compound, space group, case, theory, remark, result, expt.
InCu₂Gd₂, P4/mbm, -, hybrid DFT (HSE06), -, V/N 22.2 Å³ per atom, -
Bi₆Se₅, C2/m, -, GAM, -, DOS near E_F (about ±0.4 eV) 0.463 states/eV per atom, -
BaSe₂Mo₂O₁₁, Cmc2₁, +2.25% biaxial strain in the (010) plane, PET-MAD-S 1.6 (machine-learned potential), -, "strain energy E_s 5.083 meV per atom; average in-plane normal stress (+ tensile, − compressive) 2.341 GPa", -
CuW₂Ta, Fm-3m, -, BEEF-vdW, -, DOS near E_F (about ±0.2 eV) 0.951 states/eV per atom, -
In4P2BiSb, Pm, Pm order with 50% unlike pairs, DFT-PBEsol, -, energy per atom referenced to the Pmm2 atomic arrangement 0.567 meV per atom, -
Al₃Ga₂N₅, Imm2, -, hybrid DFT (HSE06), -, calculated smallest valence-to-conduction band gap at the same k-point 4.455 eV, "Al3Ga2N5 (alloy, P63mc): band gap = 5.0 eV (film, 10 K, band-edge photoluminescence peak)"
GaAgSeSO₈, C2/m, C2/m order with 100% unlike pairs, SCAN, doubtful: it includes the strain energy of another functional's geometry, energy per atom referenced to the Cm atomic arrangement -1.976 meV per atom, -
Cu₃Mo, Fm-3m, -, DFT (r2SCAN), -, "crystal density 9.436 g/cm3; avg. NN distance r_NN 2.540 Å; cell parameter a 5.865 Å; ⟨d_NN⟩ (Mo site, 8-fold coordination) 2.540 Å", -
Ag₃V, Pm-3m, -, TM, -, total magnetic moment per atom 0.88 μB/atom, -
InGa3Al2N6, C222, -2% biaxial strain in the (001) plane, DFT (r2SCAN), without LO-TO splitting, ω_max(Γ) 741 cm-1, -
ZrHfMg₂N₄, P2/m, +1% biaxial strain in the (001) plane, PET-OMAD-S+D3(BJ) (machine-learned potential), -, V/N 11.1 Å³ per atom, -
As₄SiS₈, F-43m, at 4.5 GPa, DFT (r2SCAN), -, m_e* 0.34 m_e, -
Ni2Cu3Pt3Al2, Pm, -, MACE-MPA-0 (machine-learned potential), -, V/N 13.5 Å³ per atom, -
NiPt2PdSi4, Pm, -, SevenNet-l3i5 (machine-learned potential), -, Hill-averaged shear modulus G_H 38.18 GPa; Hill-averaged Young's modulus 106.0 GPa; isotropic Poisson ratio (VRH) 0.389; polycrystalline longitudinal sound velocity 4.685 km s⁻¹; aggregate shear-wave velocity V_S 1.999 km s⁻¹; elastic-constant Debye temperature T_D 275.9 K, -
B1 lead telluride, -, -, GFN1-xTB (tight binding), -, bulk modulus 96 GPa, "bulk modulus = 41.3 GPa (cubic, from single-crystal elastic constants)"
GaScRbF₇, Immm, -, hybrid DFT (HSE06), -, median optical excitation energy 15.96 eV, -
Y5C, R-3m, -1.2% uniaxial strain along [1-100], MACE-MPA-0 (machine-learned potential), -, V/N 27.6 Å³ per atom, -
GeSi₅, R32, -, DFT-PBEsol, -, elastic-constant Debye temperature T_D 545.0 K, -
Fe₄MnTi, F-43m, +2.25% shear strain between [001] and [110], DFT (r2SCAN), doubtful, DOS near E_F (about ±0.2 eV) 0.424 states/eV per atom; spin polarisation in the vicinity of the Fermi level 38.22 %; maximum local spin moment 3.598 Bohr magnetons, -
Sn₄SeS₃, Pm, -2.4% biaxial strain in the (010) plane, N12, -, "strain energy E_s 4.958 meV per atom; average in-plane normal stress (+ tensile, − compressive) -1.275 GPa", -
cubic perovskite lead metastannate, Pm-3m, -, PET-OMAD-S (machine-learned potential), -, V/N 13.5 Å³ per atom, PbSnO3 (Fd-3m): volume = 15.39 Å³/atom (diffraction)
BiSb3S2Se2Te2, Pm, -3.6% uniaxial strain along [100], r2SCAN+D3(BJ), -, "strain energy E_s 7.587 meV per atom; σ (uniaxial, tension positive) -2.274 GPa", -
Pb6Mg2TeSSe6, I4mm, -, DFT (r2SCAN), -, ΔH_f -0.77 eV per atom, -
ZrSnO₃, Amm2, +0.5% biaxial strain in the (010) plane, DFT-PBEsol, -, m_e* 0.36 m_e, -